Calculated properties

Heusler ZrAu$_{2}$In, point defect Pt$_{Au}$, 1 of 16 replaced | r2SCAN | a 6.759 Å | average distance from the dopant site to its 8 nearest neighbors 2.872 Å | relative variation of the volume per atom -0.450 %
divanadium nitride (V$_{2}$N) [P4$_{2}$/mnm, #136] | r2SCAN | a 4.713 Å | c lattice constant 2.864 Å | density ρ 6.049 g/cc | mean nearest-neighbour distance 1.951 Å | average distance between V and its 3 nearest neighbours 1.977 Å [observed: V2N (hexagonal, P-31m): density = 5.99 g/cm³ (theoretical density)]
AgZnTe$_{2}$ [I-42d, #122] | r2SCAN | a 6.279 Å | c lattice constant 12.05 Å | density ρ 5.990 g/cc | mean nearest-neighbour distance 2.657 Å | shortest interatomic distance d$_{min}$ 2.630 Å
La$_{12}$AgAl$_{3}$ [P4/mmm, #123] | r2SCAN | a 4.975 Å | c lattice constant 20.03 Å
CsB$_{2}$TaO$_{6}$ [Pmn2$_{1}$, #31] | HSE06 | a 7.590 Å | b-axis length 3.926 Å | c lattice constant 9.835 Å [observed: a = 7.548, b = 3.906, c = 9.771 Å (diffraction, on the paper's own axes)]
SrAg$_{2}$RhF$_{8}$ [P2/m, #10] | r2SCAN | a 4.326 Å | b-axis length 7.298 Å | c lattice constant 5.443 Å
ordered Cd$_{0.25}$Zn$_{0.75}$O [R-3m, #166] | r2SCAN | a 3.086 Å | c lattice constant 30.55 Å
InAl5PAs5 [Cm] | r2SCAN | a 17.60 Å | b-axis length 4.042 Å | c lattice constant 8.072 Å | density ρ 3.894 g/cc | mean nearest-neighbour distance 2.440 Å | conventional unit cell angle β 103.3 °
TaRuCoPt [Pmmm], Ni substituting for Co, 1 in 8 | PBEsol | a 3.727 Å | b-axis length 3.759 Å | c lattice constant 3.927 Å | average distance from the dopant site to its 12 nearest neighbors 2.699 Å | relative variation of the volume per atom 0.113 %
trigonal elemental selenium [P3$_{1}$21, #152] | r2SCAN+D3(BJ) | a 4.325 Å | c lattice constant 5.022 Å [observed: a = 4.36, c = 4.96 Å (γ)]
rhombohedral barium titanium oxide [R3m, #160], point defect Na$_{Ti}$, 1 of 7 replaced | r2SCAN | a 5.739 Å | c lattice constant 7.043 Å | average distance from the dopant site to its 3 nearest neighbors 2.251 Å | relative variation of the volume per atom 3.067 %
HfZr$_{3}$Se$_{6}$Te$_{2}$ [P3m1, #156], point defect P$_{Se}$ (site 2 of 6), 1 of 18 replaced | r2SCAN+D3(BJ) | a 3.809 Å | c lattice constant 25.38 Å | average distance from the dopant site to its 3 nearest neighbors 2.509 Å | relative variation of the volume per atom -0.753 %